First-principles data

Calculations on hexagonal titanium gallium arsenide (Ti10Ga3As3) [No. 189] with r2SCAN yield an E_form of -0.76 eV atom⁻¹.

Calculations on Ta3In [Pm-3n] with r2SCAN yield an E_form of 0.07 eV atom⁻¹.

With r²SCAN+rVV10, we obtain for orthorhombic copper germanide (Cu8Ge) [No. 63] an E_form of 0.00 eV atom⁻¹.

Calculations on orthorhombic SrPbO3 [No. 62] (non-spin-polarized) with r2SCAN yield an E_form of -1.93 eV atom⁻¹. In the lab, SrPbO3 (Pnma) shows a formation enthalpy of -949.4 kJ/mol, or -1.968 eV/atom (powder, 298.15 K, isoperibol solution calorimetry in 6M HCl).

With r2SCAN, we obtain for Sr2GaSnN [P21/m] an E_form of -0.78 eV atom⁻¹.

With r2SCAN, we obtain for triclinic magnesium gallium aluminum hydride (Mg17GaAl11H) [No. 1] (non-spin-polarized) an E_form of -0.02 eV atom⁻¹.

Calculations on orthorhombic barium tin oxide (Ba3SnO) [No. 74] with HSE06 yield an E_form of -1.50 eV atom⁻¹.

Calculations on orthorhombic Zr3SiO [No. 63] with r²SCAN+rVV10 yield an E_form of -1.68 eV atom⁻¹.

Calculations on monoclinic thallium aluminum iodide (TlAlI4) [No. 14] with r²SCAN+rVV10 yield an E_form of -0.78 eV atom⁻¹.

With r²SCAN+rVV10, we obtain for ScNbRu2 [Fm-3m] an E_form of -0.59 eV atom⁻¹.

Calculations on rhombohedral cadmium aluminum bismuth telluride (CdAlBiTe) [No. 160] with r²SCAN+rVV10 yield an E_form of -0.25 eV atom⁻¹.

With r²SCAN+U, we obtain for Zn2Fe7O12 [I41/amd] an E_form of -1.68 eV atom⁻¹.

Calculations on trigonal Sc3Fe8Al intermetallic [No. 156] with r2SCAN yield an E_form of -0.14 eV atom⁻¹.

With r2SCAN, we obtain for Ca2Pd4Al3 [Cmce] an E_form of -0.84 eV atom⁻¹.

Calculations on cubic PtZn2Al intermetallic [No. 216] with r2SCAN yield an E_form of -0.43 eV atom⁻¹.

Calculations on orthorhombic ordered Mg0.75Zn0.25Te [No. 25] with r²SCAN+rVV10 yield an E_form of -0.89 eV atom⁻¹.